Calculated properties

| Compound | Symmetry | Case | measured | Method | Remark | Result |
|---|---|---|---|---|---|---|
| sodium barium antimonide (NaBaSb) | P4/nmm | - | - | PET-OMat-S (machine-learned potential) | - | bulk modulus 25 GPa |
| strontium tin sulfide (SrSnS₃) | C2/m | - | - | SevenNet-l3i5 (machine-learned potential) | without LO-TO splitting | top optical phonon 342 cm-1 |
| niobium aluminum nitride (NbAlN₂) | P3m1 | - | - | HSE06 | - | computed band gap 0.00 eV |
| Ta2Ru3Al | P4/mmm | - | - | SevenNet-l3i5 (machine-learned potential) | - | elastic constant C44 15.19 GPa; Poisson's ratio (Hill average) 0.442; longitudinal speed of sound in a polycrystal 4.836 km/s; transverse speed of sound in a polycrystal 1.564 km/s; elastic Debye temperature 213.8 K |
| titanium cadmium nitride (Ti₂CdN) | Cmcm | in the unit cell of Zr₂CdN | - | r2SCAN+rVV10 | - | density of states within about 0.2 eV of the Fermi level 0.724 states/eV per atom |
| palladium boride (Pd₂B) | Pnnm | +1% uniaxial deformation along [001] | - | PBEsol+SOC | - | density of states within about 0.2 eV of the Fermi level 0.281 states/eV per atom |
| Zn₅S₃Te₂ | C2 | - | - | PET-OMat-S (machine-learned potential) | without LO-TO splitting | top optical phonon 290 cm-1 |
| Na₅PS | P4/mmm | - | - | BEEF-vdW | - | computed band gap 0.61 eV |
| lanthanum gallium aluminum germanide (La₂GaAl₂Ge) | Amm2 | - | - | HISS | - | density of states within about 0.4 eV of the Fermi level 0.340 states/eV per atom |
| MgCdSn2O6 | Pm | - | - | AK13 | - | mean electronic relative permittivity 3.258; long-wavelength refractive index (mean over directions) 1.805 |
| CaMo2O5 | P21/m | - | - | PBEsol | - | density 5.084 g/cm³; mean distance to the nearest neighbour 1.939 Å; lattice constant a 5.237 Å; lattice constant b 3.306 Å; lattice constant c 11.77 Å; β of the conventional cell 90.03 ° |
| hafnium tungsten titanium nitride (HfWTiN₃) | P-3m1 | in the unit cell of HfZrTiN₃ | - | HSEsol | - | computed band gap 0.00 eV |
| ZrHfS₂Se₂ | C2/m | in the unit cell of HfVS₂Se₂ | - | r2SCAN+rVV10 | without LO-TO splitting | top optical phonon 335 cm-1 |
| Ca2AgY | P4mm | on the lattice of Ca2MgY | - | r2SCAN | - | resistivity times mean free path, ρλ (in the basal plane) 20.06 10⁻¹⁶ Ω m² |
| MgYAuGa | F-43m | - | - | TM | doubtful | density of states within about 0.2 eV of the Fermi level 0.333 states/eV per atom; mean Fermi velocity 8.237 10⁵ m/s |
| Al2NP | Pmc21 | - | - | r2SCAN | - | energy of formation -1.01 eV/atom |
| La4Pt2Cu3Ag3 | Fmm2 | - | - | HSE06 | doubtful: it relaxed to a cell whose proportions differ from the given one's by over 8% | volume 23.2 Å³/atom |
| cuprous nitride | Pm-3m | - | volume = 13.87 Å³/atom (diffraction) | LDA | - | volume 13.0 Å³/atom |
| Ti5Ta | P-62m | - | - | PET-OMAD-S (machine-learned potential) | doubtful: the cell is unstable against strain in DFT | elastic constant C44 44.23 GPa; Poisson's ratio (Hill average) 0.309; longitudinal speed of sound in a polycrystal 5.316 km/s; transverse speed of sound in a polycrystal 2.794 km/s; elastic Debye temperature 362.5 K |
| NbRh3Ga2 | P4/mmm | - | - | HSE03 | without LO-TO splitting | top optical phonon 249 cm-1 |
| rock-salt CaO | Fm-3m | +2% biaxial strain in the (110) plane, other dimensions held | unstrained CaO (cubic, Fm-3m): refractive index = 1.83 (at 589 nm, light microscopy) | HSE06+BSE | - | binding energy of the lowest direct exciton 0.495 eV; energy of the lowest bright exciton 5.094 eV; refractive index at 589 nm with excitons 2.024 |
| gamma titanium monoaluminide | - | - | - | MS1 | - | density of states within about 0.2 eV of the Fermi level 0.750 states/eV per atom; mean Fermi velocity 4.215 10⁵ m/s |
| magnesium metasilicate | R32 | - | MgSiO3 (enstatite, Pbca): band gap = 8.8 eV (300 K, normal-incidence specular reflectance) | B3PW91 | - | computed band gap 7.46 eV |
| K2Ag2ZrSe4 | C2/m | - | - | PBEsol | - | bulk modulus 37 GPa |